defect chalcopyrite cadmium gallium selenide, (001) in-plane biaxial strain of -3% / rSCAN / electron band mass 0.16 m0 [lab value: unstrained CdGa2Se4 (I-4): electron mass = 0.14 m_e (single crystal, 13 K, analysis of measured exciton spectra)]
ordered KCl0.5Br0.5 (#99) / AM05 / electron band mass 0.37 m0
ZnFe2HfO6 (R3) / DFT (PBE) (remark: doubtful) / electron band mass 3.89 m0
Cs2TaNbO6 (#123) / DFT (PBE) / electron band mass 0.42 m0
Pb3HfTi2O9 (#99) / DFT (PBE) / electron band mass 0.93 m0
WMo3S8 (P-6m2), +1.5% uniaxial strain along [11-20], other dimensions held / PBE+D3(BJ) (remark: doubtful) / electron band mass 0.63 m0
YSc2GaN4 (C2/m), -1.2% uniaxial strain along [001] / r2SCAN meta-GGA / electron band mass 0.30 m0
KS (dipotassium disulfide) (#189) / PBEsol+D3 / electron band mass 0.51 m0
YLuTa2O8 (#3), (010) in-plane biaxial strain of +1.2% / r2SCAN meta-GGA / electron band mass 1.90 m0
BaCaZr2O6 (#123) / DFT (PBEsol) / electron band mass 0.49 m0
HfPtS4 (P3m1), on the lattice of HfSnS4 / LDA+SOC / electron band mass 0.62 m0
ZnSiN2 (zinc silicon nitride) (#156) / WC / electron band mass 0.23 m0
ordered Hf0.5Ti0.5O2 (#11) / DFT (PBEsol) / electron band mass 1.41 m0
GeSi2N4 (#6), uniaxial strain ∥ [100]: +0.5% / DFT (PBE) / electron band mass 0.40 m0
MgZn4S5 (R3m), +3% biaxial strain in the (0001) plane / DFT (PBEsol) / electron band mass 0.17 m0
KScHf2O6 (Pmm2), on the lattice of KScTi2O6 / DFT (PBEsol) / electron band mass 0.73 m0